Simulation summary

[PBEsol] ZnMgO2 (R-3m, No. 166), uniaxial [0001] strain of +1% (remark: without LO-TO splitting): highest optical phonon frequency at Γ = 612 1/cm
[LDA] PdNiSi (F-43m) (remark: without LO-TO splitting): highest optical phonon frequency at Γ = 300 1/cm
[MACE-MPA-0 (machine-learned potential)] WSiGe (P3_212, No. 153), uniaxial [0001] strain of -1.5% (remark: without LO-TO splitting): highest optical phonon frequency at Γ = 352 1/cm
[MACE-MPA-0 (machine-learned potential)] GePb2O6 (C222, No. 21) (remark: without LO-TO splitting): highest optical phonon frequency at Γ = 730 1/cm
[r2SCAN] ZrN (Fm-3m), on the lattice of TiN (remark: without LO-TO splitting): highest optical phonon frequency at Γ = 725 1/cm
[r2SCAN] Cd4S2SeTe (P3m1, No. 156) (remark: without LO-TO splitting): highest optical phonon frequency at Γ = 287 1/cm
[LDA] SnPBr (P3m1, No. 156) (remark: without LO-TO splitting): highest optical phonon frequency at Γ = 313 1/cm
[r2SCAN] lithium hexafluorostannate (Li2SnF6) (P-31m, No. 162), uniaxial [11-20] strain of -0.5% (remark: without LO-TO splitting): highest optical phonon frequency at Γ = 573 1/cm
[PET-OMat-S (machine-learned potential)] beta-quartz silica (remark: without LO-TO splitting): highest optical phonon frequency at Γ = 1167 1/cm; vs experimental value: SiO2 (rutile (stishovite), P42/mnm): highest zone-centre phonon = 967 cm⁻¹ (Raman scattering)
[GFN1-xTB (tight binding)] WSSe (P-3m1), -0.75% uniaxial strain along [11-20] (remark: without LO-TO splitting): highest optical phonon frequency at Γ = 427 1/cm; vs experimental value: WSSe (Janus 2H-type monolayer, P3m1): highest zone-centre phonon = 423 cm⁻¹ (monolayer, 10 K, Raman)
[MACE-MPA-0+D3(BJ) (machine-learned potential)] LuYAl2O6 (Imm2) (remark: without LO-TO splitting): highest optical phonon frequency at Γ = 773 1/cm
[EAM (force field)] NiPtFe2 (Cmmm, No. 65) (remark: without LO-TO splitting): highest optical phonon frequency at Γ = 270 1/cm